Simulation summary

| compound | space group | system | theory | E_form [eV/atom] | measured |
|---|---|---|---|---|---|
| Te3SeO8 | P-1 | - | r²SCAN+D4 | -1.02 | - |
| CaBi2Te4 | R-3m | - | r²SCAN+rVV10 | -0.73 | - |
| Mg2ZnP2 | Pbcn | - | r2SCAN | -0.56 | - |
| Hg2Tl3F7 | I4/mmm | - | r2SCAN | -1.73 | - |
| Fe4ZrSi2 | P42/mnm | non-spin-polarized | r2SCAN | -0.17 | - |
| zircon-type thorium orthogermanate | - | - | r2SCAN | -3.02 | - |
| Co3Rb4O8 | P-4 | - | r²SCAN+U | -1.18 | - |
| WOBr4 | I4 | - | PBE | -0.91 | WOBr4 (tetragonal, I4): formation enthalpy = -548 kJ/mol |
| NaCrS2 | P63mc | - | PBE | -0.96 | - |
| Al3TiZr2Hf | P-6m2 | - | r2SCAN | -0.43 | - |
| ordered Ga0.5Al0.5Sb | P-4m2 | - | HSEsol | -0.24 | - |
| sulfur(II) bromide (SBr2) | Pnn2 | - | r²SCAN+D4 | 0.08 | - |
| MnTe2 | Fd-3m | - | r2SCAN | -0.40 | MnTe2 (Pa-3): formation enthalpy = -125.6 kJ/mol |
| bismuth orthovanadate (BiVO4) | P21/m | - | r2SCAN | -2.10 | - |
| mercury(II) orthoborate (Hg3(BO3)2) | R-3c | - | PBE0 | -1.34 | - |
| CuK5O2S | P4/mmm | - | r²SCAN+rVV10 | -1.23 | - |
| Ti3MnS6 | R-3 | - | r²SCAN+rVV10 | -1.53 | - |
| Hf3Lu4O12 | R3 | - | r2SCAN | -3.83 | - |
| Bi2IrLu5 | I4/mcm | - | r2SCAN | -0.81 | - |
| LiAlO2 | P41212 | - | PBEsol | -2.75 | formation enthalpy = -1188.7 kJ/mol (γ, 298.15 K, solution calorimetry) |
| MgCuLuTe3 | R3m | - | r2SCAN | -0.94 | - |
| Ni2O5S | I41/amd | - | r²SCAN+U | -1.38 | - |
| sulvanite Cu3NbTe4 | P-43m | - | r²SCAN+rVV10 | -0.33 | - |
| SrSi2 | P63/mmc | - | r2SCAN | -0.39 | SrSi2 (I41/amd): formation enthalpy = -120.9 kJ/mol (298 K, Knudsen effusion mass spectrometry and weight loss) |
| VTaH2Se4 | P-6m2 | - | r²SCAN+rVV10 | -0.71 | - |
| HB3O5 | Cmc21 | - | PBE | -2.06 | - |
| Cr3CsO8 | P-3m1 | - | r²SCAN+U | -1.96 | - |
| RhNiLa2O6 | P21/c | - | HSE06 | -2.37 | - |
| olivine-type Ca2SiSe4 | - | - | r²SCANh | -1.59 | - |
| Cu4KBr5 | I-4 | - | HSE06 | -0.76 | - |
| Tl4Nd3 | R-3 | - | PBE | -0.38 | - |
| MnN2H6S | Imm2 | - | r²SCAN+rVV10 | -0.51 | - |